Computed values

According to r2SCAN, tetragonal rubidium gold telluride Rb4Au2Te (I4/mmm, tetragonal) has a total magnetic moment per atom of 0.00 Bohr magnetons per atom.

At the r²SCANh level, CaZnOS (P63mc) shows an enthalpy of formation of -2.09 eV/atom.

According to r²SCAN+D4, PNH3Cl3 (P21/m) (no spin) has a mean atomic volume of 18.1 Å3/atom.

At the rev-vdW-DF2 level, monoclinic KTl2SbO6 (C2/m, monoclinic) shows a total magnetic moment per atom of 0.00 Bohr magnetons per atom.

At the PBE level, orthorhombic SbOF (Aem2, orthorhombic) shows a mean atomic volume of 19.4 Å3/atom. Measurements on SbOF (Pnma) find a volume of 16.62 Å³/atom (diffraction).

At the r²SCAN+U level, rhombohedral ytterbium manganese sulfide YbMnS2 (R-3m, rhombohedral) shows a valence energy difference E(3+) − E(2+) of 1.11 eV per ion and a relative volume decrease for the 2+ → 3+ valence transition of 7.8 %.

According to r²SCAN+rVV10, rhombohedral Pb2LuSbO6 (R3, rhombohedral) has a total magnetic moment per atom of 0.00 Bohr magnetons per atom.

According to PBEsol+DMFT at 600 K, paramagnetic, YMn3O6 (Pban) (double counting: following, kelvin: 600) has a charge gap of the paramagnetic DMFT solution of 1.7 eV, a largest PM-state long-lived site magnetic moment along one axis calculated with DMFT of 3.9 μB and a maximum DMFT instantaneous local moment √⟨m_z²⟩ of 3.98 μB.